DFT results

- wurtzite aluminum nitride, (0001) plane strained biaxially by -1.6%: PBEsol+D3(BJ) (remark: without LO-TO splitting) highest optical phonon frequency at Γ 744 cm^-1; vs measured: AlN (F-43m): highest zone-centre phonon = 646 cm⁻¹ (film, infrared spectroscopic ellipsometry)
- zinc blende aluminum antimonide: DFT-PBE (remark: without LO-TO splitting) highest optical phonon frequency at Γ 304 cm^-1; vs measured: highest zone-centre phonon = 319 cm⁻¹ (infrared reststrahlen reflectivity)
- CsSrF3 in Pm-3m: WC (remark: without LO-TO splitting) highest optical phonon frequency at Γ 369 cm^-1
- Cu3Au-type PdCu₃, (001) plane strained biaxially by -2%: MEAM (force field) (remark: without LO-TO splitting) highest optical phonon frequency at Γ 222 cm^-1
- ordered Mg₀.₅Cd₀.₂₅Zn₀.₂₅Se in Pm, +2% [100] uniaxial strain, lateral dimensions fixed: PET-MAD-S 1.6 (machine-learned potential) (remark: without LO-TO splitting) highest optical phonon frequency at Γ 290 cm^-1
- ordered Mg₀.₅Zn₀.₅Au₃ in P4/mmm: PET-OMAD-S (machine-learned potential) (remark: without LO-TO splitting) highest optical phonon frequency at Γ 233 cm^-1
- Co3 Ga2 Mn3 in P-4m2: PET-OMat-S (machine-learned potential) (remark: without LO-TO splitting) highest optical phonon frequency at Γ 276 cm^-1
- H2 O2 Zn1, two-dimensional crystal: PBE+D3 (remark: without LO-TO splitting) highest optical phonon frequency at Γ 3693 cm^-1